Computed values

## Zr2CuSb3 (#115)
r2SCAN+rVV10 results
ratio of the second-greatest to the greatest of the three principal plasma energies: 1
share of sunlight that a flat surface absorbs: 49 %
transmittance of daylight through a film 10 nm thick: 31 %
plasmonic quality −ε1/ε2 at 1064 nm: 0.00
reflectance at 1064 nm: 56 %
contrast of the reflectance between polarisations at 1064 nm: 0 points

## Ti3NiAl2N (Fd-3m)
r2SCAN results
shear modulus: 135 GPa
Young's modulus: 323 GPa

## (2 0 1) BaRhP surface (#198)
r2SCAN results
work function: 2.9 eV

## (11-20) Hf2Ta2Al3 surface (#191)
r2SCAN results
surface energy: 2.1 J/m2

## Mg2TiO2(BO3) (#55)
r2SCAN results
free path beyond which half of the heat is carried at 300 K by the Boltzmann equation in r2SCAN: 21.4 nm
share of the heat-carrying phonons' scattering that is by four-phonon collisions at 300 K by the Boltzmann equation in r2SCAN: 9.5 %

## InAlTe2 (I4/mcm)
a calculation of effective masses (r2SCAN on HSE06's structure, without spin-orbit coupling) results
distance from the electrons' edge to the other spin's: 0.00 eV
electrons' distance to the next band at their edge: 2.33 eV
holes' least distance to the next band, among the states near their edge: 0.78 eV
hole mass in the lightest direction: 0.26 mₑ
hole mass in the heaviest direction: 1.67 mₑ
distance from the holes' edge to the other spin's: 0.00 eV

## (10-12) Y2In surface (#194)
r2SCAN+rVV10 results
work function: 3.5 eV

## (1 1 0) AgZn2InTe4 surface (#82)
r2SCAN+rVV10 results
remark: may be polar
surface energy: 0.5 J/m2

## NdMoBO6 (#14)
r2SCAN+D4 results
volume: 12 Å³/atom
observed: volume = 12.36 Å³/atom (292 K, diffraction)

## thorium(IV) nitride (#166)
r2SCAN results
lattice thermal conductivity in its best direction at 300 K by the Boltzmann equation in r2SCAN: 5.92 W/(m K)

## K6CoS4 (P63mc), (11-20) surface
r2SCAN results
surface energy: 0.3 J/m2

## ScMg2Cu (I4/mmm)
r2SCAN results
shear modulus: 32 GPa
Young's modulus: 80 GPa

## La3GaO6 (#36)
r2SCAN results
lattice thermal conductivity along a at 300 K by the Boltzmann equation in r2SCAN: 2.98 W/(m K)
lattice thermal conductivity along b at 300 K by the Boltzmann equation in r2SCAN: 2.53 W/(m K)
lattice thermal conductivity along c at 300 K by the Boltzmann equation in r2SCAN: 4.19 W/(m K)
free path beyond which half of the heat is carried at 300 K by the Boltzmann equation in r2SCAN: 45.7 nm
mean lattice thermal conductivity with one isotope of each element at 300 K by the Boltzmann equation in r2SCAN: 3.23 W/(m K)
share of the heat-carrying phonons' scattering that is by four-phonon collisions at 300 K by the Boltzmann equation in r2SCAN: 6.1 %

## GaAlSb2 (#115)
r2SCAN, of the electrons alone, at long wavelengths results
birefringence: 0.004
refractive index: 3.541

## Rh3CdB (#221)
r2SCAN results
net magnetic moment: 0.0 μB/atom

## monoclinic lithium metavanadate (#15)
r2SCAN+U results
computed least direct gap: 3.58 eV
observed: band gap = 3.1 eV (powder, 295 K, diffuse reflectance)

## BaTe3O7 (P21/c), (11-1) surface
r2SCAN results
surface energy: 0.4 J/m2

## VAl2 (#141)
r2SCAN results
net magnetic moment: 0.0 μB/atom

## Ba3SeO6 (C2/m), wavelength: 193
HSE06 results
refractive index at 193 nm on HSE06's bands: 2.33
birefringence at 193 nm on HSE06's bands: 0.079

## Cr4SiSe8 (#216)
HSE06 results
computed band gap: 0.8 eV

## lead (#225)
r2SCAN results
formation energy: 0.0 eV/atom

## BaPdIn6 (#123)
r2SCAN with the coupling to phonons results
Sommerfeld coefficient γ in r2SCAN, with any correction for spin-orbit coupling: 7.92 mJ/(mol K²)

## In4AsP3 (#38)
r2SCANh results
computed least direct gap: 1.22 eV
computed band gap with spin-orbit coupling: 1.16 eV
density: 4.97 g/cm³
energy above competing phases: 5 meV/atom

## Zn2SiS4 (#121), temperature: 300, mass of: S, mass: 128.0
Boltzmann equation in the hybrid HSE06, with S's mass set to 128 results
share of the lattice thermal conductivity that is tunnelling between modes at 300 K by the Boltzmann equation in HSE06, with one element's mass changed: 0.90 %
share of the heat-carrying phonons' scattering that is by four-phonon collisions at 300 K by the Boltzmann equation in HSE06, with one element's mass changed: 8.3 %
free path beyond which half of the heat is carried at 300 K by the Boltzmann equation in HSE06, with one element's mass changed: 108.8 nm
lattice thermal conductivity along a at 300 K by the Boltzmann equation in HSE06, with one element's mass changed: 6.51 W/(m K)
lattice thermal conductivity along b at 300 K by the Boltzmann equation in HSE06, with one element's mass changed: 6.51 W/(m K)
lattice thermal conductivity along c at 300 K by the Boltzmann equation in HSE06, with one element's mass changed: 10.19 W/(m K)

## In7Te10 (#155)
r2SCAN+rVV10 results
density: 5.59 g/cm³
energy above competing phases: -2 meV/atom
cohesive energy: 2.99 eV/atom

## NbO(AsO4) (#85)
G₀W₀@r2SCAN, with spin-orbit coupling where it matters, at 300 K results
density-of-states mass of the electrons by G0W0: 1.27 mₑ

## Ba2PrOsO6 (#12)
r2SCAN results
formation energy: -2.6 eV/atom

## PbFCl-type samarium oxychloride
r2SCAN results
volume: 18 Å³/atom
observed: volume = 17.76 Å³/atom (diffraction)

## monazite-type terbium phosphate
r2SCAN results
density: 6.16 g/cm³
energy above competing phases: 29 meV/atom

## (1 0 0) Tm2Ru surface (#140)
r2SCAN results
work function: 2.3 eV

## half-Heusler ThNiSn
Boltzmann equation in r2SCAN+rVV10 results
share of the lattice thermal conductivity that is tunnelling between modes at 300 K by the Boltzmann equation in r2SCAN: 2.00 %
ratio of the best direction's lattice thermal conductivity to the worst's at 300 K by the Boltzmann equation in r2SCAN: 1.00
lattice thermal conductivity in its worst direction at 300 K by the Boltzmann equation in r2SCAN: 7.04 W/(m K)
mean width of the phonons, as a share of their frequency, at 300 K by the Boltzmann equation in r2SCAN: 1.20 %
mean lattice thermal conductivity at 300 K by the Boltzmann equation in r2SCAN: 7.04 W/(m K)

## GaAlAsP (#160), temperature: 600, bands: hse06, carriers: holes, doping: 19
strained cells' stresses (r2SCAN) results
longitudinal modulus, as AMSET was given it: 148 GPa